Simulation summary

| Compound | Symmetry | Case | Method | Computed band-gap energy [eV] | experiment |
|---|---|---|---|---|---|
| InGa2B2Sb5 | R3m, rhombohedral | - | r2SCAN | 0.00 | - |
| Cs5AgAs2 | R-3m, rhombohedral | - | LMBJ | 1.42 | - |
| Al3Ga3N3P2As | P1, triclinic | - | HSE06 | 0.50 | - |
| MgNi2Te3 | P6322, hexagonal | +1.6% biaxial strain in the (0001) plane | HSE06 | 0.00 | - |
| TaPCl | Cm, monoclinic | -1% biaxial strain in the (001) plane | rev-vdW-DF2 | 0.00 | - |
| Ca2Sc3S6 | C2/m, monoclinic | - | HSE06 | 0.00 | - |
| GaAl3SbPAs2 | Amm2, orthorhombic | - | BEEF-vdW | 0.79 | - |
| BaBiCuSe3 | Cmcm, orthorhombic | on the lattice of BaBiCuTe3 | B1WC | 1.47 | - |
| Si5CSn4 | R3m, rhombohedral | at 6 GPa | HSE06 | 0.00 | - |
| SrLi2SiTe4 | I-42m, tetragonal | - | r2SCAN | 0.96 | - |
| Ba2SrFe3O9 | P-3m1, trigonal | +1.5% shear strain between [11-20] and [1-100] | PBEsol | 0.00 | - |
| Cd2Hg2SSe3 | P3m1, trigonal | - | HSE06 | 0.63 | - |
| Sr2ScNbO6 | I4/m, tetragonal | - | PBEsol | 3.06 | - |
| In4Al3P4As3 | R3m, rhombohedral | at 0.5 GPa | r2SCAN | 1.28 | - |
| Cs2RbTl3I6 | C2/m | -3.6% biaxial strain in the (001) plane | GLLB-SC | 5.41 | - |
| CaZrN2 | R-3m, rhombohedral | - | HISS | 1.95 | - |
| Ba3ZnSe4 | R-3c, rhombohedral | - | DD-PBE0 | 2.72 | - |
| ZnGeO3 ilmenite | - | -0.75% biaxial strain in the (11-20) plane | PBEsol | 2.38 | - |
| SrCaFeN2 | C2/m, monoclinic | - | PBEsol0 | 2.91 | - |
| GeO2 | C2/m | - | evGW0@PBEsol | 4.66 | GeO2 (rutile, P42/mnm): band gap 4.68 eV |
| C24H16 | P21 | at 4 GPa | HISS | 1.12 | C24H16 (P21): optical gap 2.21 eV (film, UV-vis absorption onset) |
| Ca2TiSe4 | Cmmm, orthorhombic | - | evGW@r2SCAN | 2.25 | - |
| Hg2Zn2S3Te | R3m, rhombohedral | - | PBE0 | 0.39 | - |
| MgHgPb2As4 | I-4, tetragonal | on the lattice of MgHgSn2As4 | HSE06 | 0.00 | - |